First-principles data

Calculations on ZrO2 in Pnma with HSE06 yield a calculated lowest direct bandgap of 5.52 eV and a calculated band-gap energy (incl. SOC) of 5.52 eV. In experiments on ZrO2 (P21/c), the band gap is 5.5 eV. In experiments on ZrO2 (monoclinic, P21/c), the smallest direct gap is 5.3 eV (electron energy loss spectroscopy).

With r2SCAN, we obtain for MgHfPd2Ga2 in P-3m1 a minimum Pd–Ga interatomic distance of 2.53 Å, a minimum Hf–Pd interatomic distance of 2.93 Å and a minimum Mg–Ga interatomic distance of 2.96 Å.

With r2SCAN, we obtain for NdPtSn in Pnma an imaginary part of the interband dielectric function at 0.5 eV of 40, an imaginary part of the interband dielectric function at 0.75 eV of 27, an imaginary part of the interband dielectric function at 1 eV of 25, an imaginary part of the interband dielectric function at 1.25 eV of 24, an imaginary part of the interband dielectric function at 1.5 eV of 18 and an imaginary part of the interband dielectric function at 2 eV of 12.

With r2SCAN shifted to the HSE06 gap, we obtain for Bi2MoO6 in Pbca a refractive index n along [100] at λ = 589 nm of 3.29, a n (E ∥ b, λ = 589 nm) of 2.94 and a n (E ∥ c, λ = 589 nm) of 3.12.

Calculations on Cs2Al2As2O7 in Imm2 with r2SCAN shifted to the HSE06 gap yield a RI (long-wavelength limit) of 1.69, an electronic contribution to the dielectric constant of 2.85, a 589 nm refractive index of 1.71, an optical anisotropy Δn in the long-wavelength limit of 0.045, a birefringence at 589 nm of 0.050 and a ν_d of 39.

Calculations on C12H8MnN4S2 in C2/c with r2SCAN+rVV10 yield a minimum C–H interatomic distance of 1.08 Å, a minimum C–N interatomic distance of 1.18 Å, a minimum C–S interatomic distance of 1.62 Å and a minimum Mn–N interatomic distance of 2.08 Å.

With r2SCAN+rVV10, we obtain for Ge4SiS6 in Cc an electric field gradient V_zz at Si of -1.37 ×10²¹ V/m² and an electric field gradient asymmetry η at the silicon nucleus of 0.90.

Calculations on Na3CmCl6 in R3 with r2SCAN+rVV10 yield a calculated bandgap of 4.10 eV.

Calculations on Cu2AuSi in Pmmm with r2SCAN yield a plasma frequency ω_p of 7.40 eV, a Fermi-surface rms average of v_F of 9.67 ×10⁵ m/s, a ρ_0 × λ of 9.06 ×10⁻¹⁶ Ω m², a lowest free-carrier plasma energy of 7.00 eV, a max. plasma freq. of 7.74 eV and a ρ_0λ along the best axis of 8.29 ×10⁻¹⁶ Ω m².

Calculations on Ca2MgRu2 in Immm with r2SCAN yield a mean Bader charge on calcium atoms of 1.29 e, a mean Bader charge on magnesium atoms of 1.32 e and a mean Bader charge on ruthenium atoms of -1.95 e.

Calculations on C10H22N4O8 in P1 with r2SCAN+rVV10 yield an electron effective mass along [100] of 1.2 mₑ.

Calculations on C13H6O4S5 in Cm with r2SCAN+rVV10 yield an energy spacing of the two uppermost valence bands of 0.28 eV.

With r2SCAN, we obtain for Hf4Bi2SbAs in P-3m1 a mean atomic volume of 23.7 Å3/atom.

Calculations on Na2PbThSe4 in P2/m with r2SCAN+rVV10 yield a minimum Th–Se interatomic distance of 2.88 Å, a minimum Na–Se interatomic distance of 2.98 Å and a minimum Pb–Se interatomic distance of 3.04 Å.

With r2SCAN, we obtain for CuAlHfS4 in Imma an effective mass of electrons of 0.27 mₑ.

Calculations on Na2HfSi2O7 in P-1 with r2SCAN yield a 24 component of the elastic stiffness tensor in Voigt notation of 1.5 GPa, a 25 component of the elastic stiffness tensor in Voigt notation of 8.5 GPa, a 26 component of the elastic stiffness tensor in Voigt notation of 11.0 GPa, a 34 component of the elastic stiffness tensor in Voigt notation of -14.8 GPa, a 35 component of the elastic stiffness tensor in Voigt notation of 13.3 GPa and a 36 component of the elastic stiffness tensor in Voigt notation of 11.3 GPa.